optPBE-vdW gives Au1 La1 Si1 (space group Pmma) (remark: doubtful: it includes the strain energy of another functional's geometry) a formation energy from the elements of -0.76 eV atom⁻¹.

SevenNet-l3i5 (machine-learned potential) gives Ag4 Al1 Y1 (space group F-43m) a formation energy from the elements of -0.15 eV atom⁻¹.

AM05 gives Pb3HgSe2Te2 (space group R-3m) (remark: doubtful: it includes the strain energy of another functional's geometry) a formation energy from the elements of -0.31 eV atom⁻¹.

DFT-PBEsol predicts that Ga1 La1 O1 S2 (space group Pca2<sub>1</sub>) has a formation energy from the elements of -1.98 eV atom⁻¹.

DFT-r2SCAN predicts that Ag1 Ni2 Si1 (space group I4/mcm) has a formation energy from the elements of -0.05 eV atom⁻¹.

PET-OMat-S (machine-learned potential) predicts that Zr4SnGe (space group Imma) has a formation energy from the elements of -0.54 eV atom⁻¹.

PET-OMat-S (machine-learned potential) predicts that La3Tl3Se2STe3 (space group Cm) has a formation energy from the elements of -1.32 eV atom⁻¹.

DFT-PBEsol predicts that Au2 Ca4 P4 Pd1 Pt1 (space group Imm2) has a formation energy from the elements of -1.02 eV atom⁻¹.

DFT-HSE06 predicts that Ag1 Se3 Sr1 Y1 (space group Cmcm) has a formation energy from the elements of -1.71 eV atom⁻¹.

MACE-MPA-0 (machine-learned potential) gives L12 TiPd<sub>3</sub> a formation energy from the elements of -0.64 eV atom⁻¹. Experiment gives TiPd3 (P63/mmc) a formation enthalpy of -260 kJ/mol (powder, direct synthesis calorimetry).

PET-OMat-S (machine-learned potential) gives C5 Sn3 (space group P-43m) a formation energy from the elements of 1.08 eV atom⁻¹.

MACE-MPA-0 (machine-learned potential) predicts that Bi2 Ca8 N2 Se1 Te1 (space group Amm2) has a formation energy from the elements of -1.22 eV atom⁻¹.

DFT-HSE06 predicts that Pb5Si3 (space group P-43m) (remark: doubtful: it includes the strain energy of another functional's geometry) has a formation energy from the elements of 0.44 eV atom⁻¹.

r2SCAN+D3(BJ) gives Mo2 S8 Sn1 Ti1 (space group P2/m) a formation energy from the elements of -0.84 eV atom⁻¹.

DFT-r2SCAN gives Au2 Ga1 Sc1 (space group Fm-3m) a formation energy from the elements of -0.64 eV atom⁻¹.

DFT-r2SCAN predicts that Mg6InSn (space group P-6m2) has a formation energy from the elements of -0.11 eV atom⁻¹.